Computed values

Pt2SnS4Se2 [P3m1] (+3% [1-100] uniaxial strain) was studied in r²SCAN+D3(BJ), where its length of lattice vector a equals 3.714 Å, its c-axis length equals 16.11 Å, its theoretical density equals 6.988 g/cm^3, its average nearest-neighbor distance equals 2.483 Å, its minimum first-shell coordination distance d_min of Se equals 2.483 Å and its first-shell Se bond distance (max.) equals 2.691 Å.
tetragonal zircon BiVO4 [I41/amd] (+1.6% biaxial strain in the (001) plane, other dimensions held) was studied in r²SCAN, where its average nearest-neighbor distance equals 1.839 Å, its minimum first-shell coordination distance d_min of Bi equals 2.437 Å and its first-shell Bi bond distance (max.) equals 2.510 Å.
wurtzite CdTe [P63mc] (biaxial ε_∥ = +2%, (11-20) plane) was studied in PBEsol+D3(BJ), where its atomic volume equals 34 Å³ per atom. As measured, unstrained CdTe (F-43m) has a volume of 34.01 Å³/atom (diffraction).
Within r²SCAN, W4V3NbZr4 [P2/m] is found to have an atomic volume of 18 Å³ per atom.